Calculated properties

- NaCaFeF$_6$ in #149: r²SCAN+U volume 13.1 Å³/atom
- BaSrMnO$_3$(OH) in #4: r²SCAN+rVV10 volume 13.1 Å³/atom
- Cs$_2$CuSb in #63: HSEsol volume 38.9 Å³/atom
- Sm4YbNi2B6 in R-3m: DFT (r2SCAN) volume 15.8 Å³/atom
- Yb2Pb in P63/mmc: DFT (r2SCAN) volume 29.1 Å³/atom [measured: Yb2Pb (Pnma): volume = 31.09 Å³/atom (diffraction)]
- LiBaBr$_3$ in #4: BEEF-vdW volume 33.0 Å³/atom
- Ba$_2$MgH$_6$ in #164: DFT (r2SCAN) volume 14.1 Å³/atom
- ZrCl$_4$ in #13: DFT (PBE) volume 35.8 Å³/atom [measured: ZrCl4 (Pa-3): volume = 27.48 Å³/atom (diffraction)]
- NaMnAs in #129: DFT (PBE) volume 20.0 Å³/atom [measured: volume = 20.87 Å³/atom (diffraction)]
- CrF3 in P63/mmc: DFT (PBE) volume 15.7 Å³/atom
- SrPt$_2$Ge$_2$ in #139: DFT (r2SCAN) volume 20.1 Å³/atom
- Rb$_2$VCl$_4$F in #123: r²SCAN+U volume 28.3 Å³/atom
- CrVO(PO$_4$) in #15: DFT (PBE) volume 11.2 Å³/atom
- cubic Co$_2$NbSn: DFT (r2SCAN) volume 14.6 Å³/atom [measured: volume = 14.56 Å³/atom (diffraction)]
- FeAuAl$_3$ in #156: DFT (r2SCAN) volume 15.7 Å³/atom
- Cs2MnCrO4 in Cmc21: r²SCAN+rVV10 volume 19.2 Å³/atom
- NdPdSi in #194: DFT (PBE) volume 21.7 Å³/atom
- orthorhombic InVO$_4$: DFT (r2SCAN) volume 13.6 Å³/atom [measured: volume = 13.53 Å³/atom (diffraction)]
- inverse spinel CuFe$_2$O$_4$ in #74: DFT (r2SCAN) volume 10.5 Å³/atom
- KLi$_2$Bi in #59: DFT (PBE) volume 29.7 Å³/atom
- InAlN$_2$ in #26: r²SCAN+rVV10 volume 12.7 Å³/atom
- AcBiTe in #62: DFT (r2SCAN) volume 35.9 Å³/atom
- CuCrCl$_4$ in #127: r²SCAN+U volume 30.5 Å³/atom
- SrMgSiS4 in I-4: r²SCAN+rVV10 volume 23.1 Å³/atom